First-principles data

PET-OMat-S (machine-learned potential) predicts that Li3SrAlTe4 (P-43m) (-1% biaxial strain in the (001) plane) has a strain energy of 0.978 meV per atom and an avg. in-plane stress (+ = tension) of -0.495 GPa.
MACE-MPA-0 (machine-learned potential) predicts that As3 Ga1 In4 P2 (#44) (+1% biaxial strain in the (100) plane) has an atomic volume of 27.6 Å³ per atom.
PBE gives Ba2 O8 Ti3 Y1 (#123) a computed bandgap of 0.00 eV.
PBEsol+D3 predicts that zinc-blende HgSe (remark: without LO-TO splitting) has a highest Γ-point phonon frequency of 137 1/cm. Measurements on it find a highest zone-centre phonon of 133 cm⁻¹ (90 K, Raman scattering).
PBEsol predicts that Co2 Ge1 Si1 Ti2 (#187) has a heat of formation of -0.30 eV atom⁻¹.
SevenNet-0 (machine-learned potential) predicts that Mg1 O6 Pb1 Zr2 (#160) has a lowest q = 0 optical phonon frequency ν_opt (minus sign if imaginary) of -166.0 1/cm.
r²SCAN predicts that Bi1 S3 Sb1 (#71) has an atomic volume of 25.4 Å³ per atom.
r²SCAN gives α-Hf (+0.75% biaxial strain in the (10-10) plane) an atomic volume of 22.4 Å³ per atom. As measured, unstrained Hf (P63/mmc) has a volume of 22.35 Å³/atom (diffraction).
Tersoff (force field) predicts that Ge9 Si1 (#160) (+2.25% shear strain between [1-100] and [0001]) has a strain energy of 1.804 meV per atom and a τ of 1.168 GPa.
rev-vdW-DF2 gives Bi2 Ge1 Sb2 Te7 (#156) (+0.5% biaxial strain in the (0001) plane) a strain energy of 0.313 meV per atom and an avg. in-plane stress (+ = tension) of 0.328 GPa.
MACE-MPA-0 (machine-learned potential) gives Ga1 N4 Y3 (#166) an atomic volume of 13.5 Å³ per atom.
PBEsol predicts that B2 O7 Sr1 Ti2 (#155) (+3% uniaxial strain along [11-20]) has a max. atomic spin moment m_s of 0.868 μ_B, a strain energy of 2.965 meV per atom and a uniaxial stress (+ tensile, − compressive) of 2.118 GPa.